Calculated properties

compound & space group & case & method & remark & result & measured \\
\hline
tetragonal SiGe2C & P-4m2, #115 & +1% uniaxial strain parallel to [100] & PET-MAD-S 1.6 (machine-learned potential) & without LO-TO splitting & maximum zone-center phonon frequency (no LO-TO splitting) 582 cm^-1 & - \\
monoclinic Sr2FeP2O8 & C2/m, #12 & - & r²SCAN & - & net magnetic moment μ 0.0 μB per atom & - \\
VPtS2Se2 & - & sheet & HSE06 & - & computed energy band gap 0.0 eV & - \\
rhombohedral InScZnO4 & R3m, #160 & - & LDA & - & Hill shear modulus 55.95 GPa; Young's modulus (Voigt–Reuss–Hill average) 151.2 GPa; C11 268.1 GPa; C12 170.5 GPa; C13 105.5 GPa & - \\
trigonal ordered ReS1.25Se0.75 & P3m1, #156 & - & r²SCAN & - & mean density of states in a window of roughly ±0.4 eV centred on EF 0.729 states/eV per atom & - \\
trigonal Pb5Ge11 & P3m1, #156 & - & PBEsol & doubtful: the k-mesh, or the interpolation on it, may be too coarse & mean density of states in a window of roughly ±0.4 eV centred on EF 0.231 states/eV per atom & - \\
orthorhombic ordered Hf0.5Ti0.5GeSi & F222, #22 & +2.4% (001) biaxial strain & PBE & - & cell volume per atom 17 Å³/atom & - \\
trigonal RuNbN2 & P3m1, #156 & under 6 GPa & PET-MAD-S 1.6 (machine-learned potential) & - & cell volume per atom 12 Å³/atom & - \\
orthorhombic GeTiCSn & Pmm2, #25 & -0.5% (001) biaxial strain & PET-OMAD-S (machine-learned potential) & - & cell volume per atom 19 Å³/atom & - \\
InLuO3 & R32 & - & PBEsol & - & electron effective mass m* 0.26 m₀ & - \\
L12 Pd3Fe & Pm-3m, #221 & - & PBEsol & - & mean magnitude of the group velocity on the Fermi surface 2.936 10⁵ m/s; spin polarisation in the vicinity of the Fermi level -47.71 %; maximum local spin moment 3.248 Bohr magnetons & ordered moment 3 μB (for Fe, neutron diffraction) \\
cubic PtIn2 & Fm-3m, #225 & - & PBEsol & - & ΔEf -0.5 eV atom⁻¹ & - \\